Calculated properties

With DFT-PBEsol, we obtain for the Si₂CSn (100) surface in Fmm2 (9.2 Å thin film) a conduction band minimum below the vacuum level of 4.2 eV. Calculations on TiZrSeO₅ in Pm with rev-vdW-DF2 yield an average volume per atom of 13 Å^3/atom. Calculations on an Y dopant on a Sc site (YSc) (10-fold site) in Sc₂RuZn₄ in P4/nmm (1 out of 8) with PBEsol+DMFT yield a largest long-lived d-shell local moment in the paramagnetic state of 0.036 Bohr magnetons and a max. d-shell μ_inst of 1.378 Bohr magnetons. In experiments on bulk RuAl2 (Fddd), the band gap is 0.3 eV (polycrystal, 95% dense, Arrhenius fit of resistivity above 500 K). With hybrid DFT (HSE06), we obtain for the (101) surface of RuAl2 in I4/mmm (11.7 Å film) a calculated band gap of 0.0 eV.